DFT results

Q: What does TPSS give for Na₂ThAs₂ (space group P3̄m1)?
A: The atomic volume is 26.7 Å^3/atom.

Q: What does r2SCAN meta-GGA give for BiSb₃O₈ (space group C2)?
A: The atomic volume is 13.0 Å^3/atom.

Q: What does MS2 give for Pb2SnZnTe4 (space group Pm)?
A: The atomic volume is 36.4 Å^3/atom.

Task: estimate the HISS result for Cu₂CoCrO₄ (space group C2/m) ((001)-plane biaxial strain: +2.4%).
Answer: atomic volume 10.6 Å^3/atom

Q: What does DFT (PBEsol) give for Ru₅NiAl₆ (space group P4/mmm)?
A: The atomic volume is 13.0 Å^3/atom.

Task: estimate the DFT (PBEsol) result for K₂MgGeCl₆ (space group R3̄).
Answer: atomic volume 25.5 Å^3/atom

Task: estimate the r2SCAN meta-GGA result for Na₂K₃Br₅ (space group C2/m).
Answer: atomic volume 32.1 Å^3/atom

Task: estimate the HSE06 hybrid DFT result for LaIrSi₃ (space group I4mm).
Answer: atomic volume 17.9 Å^3/atom
Measurements on it find a volume of 17.99 Å³/atom (diffraction).

Task: estimate the r2SCAN meta-GGA result for Ta₄CN₃ (space group P2/m).
Answer: atomic volume 10.7 Å^3/atom

Task: estimate the vdW-DF2 result for TiIrPdCu (space group F-43m).
Answer: atomic volume 15.5 Å^3/atom

Q: What does DFT-LDA give for Ru3Rh (space group Pm-3m)?
A: The atomic volume is 13.1 Å^3/atom.

Task: estimate the r2SCAN meta-GGA result for cubic Laves phase NbCr₂ (uniaxially strained by -0.8% along [001]).
Answer: atomic volume 13.8 Å^3/atom
When unstrained NbCr2 (Fd-3m) is measured, the volume is 14.13 Å³/atom (diffraction).

Task: estimate the r2SCAN meta-GGA result for Li₂CdSiSe₄ (space group I4̄) (uniaxially strained by -1.6% along [100]).
Answer: atomic volume 24.2 Å^3/atom

Task: estimate the DFT (PBEsol) result for Cd₃Pt₄In (space group I4/mmm).
Answer: atomic volume 16.8 Å^3/atom

Task: estimate the SevenNet-0 (machine-learned potential) result for CdPbAsSb (space group Cc).
Answer: atomic volume 34.8 Å^3/atom

Q: What does r²SCAN+D3(BJ) give for RbLiHgTe (space group F4̄3m)?
A: The atomic volume is 31.4 Å^3/atom.

Task: estimate the HSE06 hybrid DFT result for V2Cu (space group P21/m).
Answer: atomic volume 12.6 Å^3/atom

Task: estimate the PET-OMAD-S (machine-learned potential) result for TeN2 (space group Fd-3m).
Answer: atomic volume 31.2 Å^3/atom

Q: What does r2SCAN meta-GGA give for Cd2Mg2S3Se (space group Pmm2)?
A: The atomic volume is 24.8 Å^3/atom.

Task: estimate the r2SCAN meta-GGA result for SiGe (space group C2/m).
Answer: atomic volume 21.4 Å^3/atom

Q: What does vdW-DF give for Mg2C3 (space group Pnnm) (-2.4% biaxial strain in the (001) plane)?
A: The atomic volume is 12.9 Å^3/atom.

Q: What does PET-MAD-S 1.6 (machine-learned potential) give for bismuth oxysulphide (Bi₂O₂S) (space group Pnnm)?
A: The atomic volume is 17.9 Å^3/atom.

Q: What does vdW-DF-cx give for AlPd3 (space group Pm-3m)?
A: The atomic volume is 14.4 Å^3/atom.

Q: What does r²SCAN+D3(BJ) give for Sc₂SiGeSe₆ (space group R3) ((0001)-plane biaxial strain: -1.5%)?
A: The atomic volume is 24.0 Å^3/atom.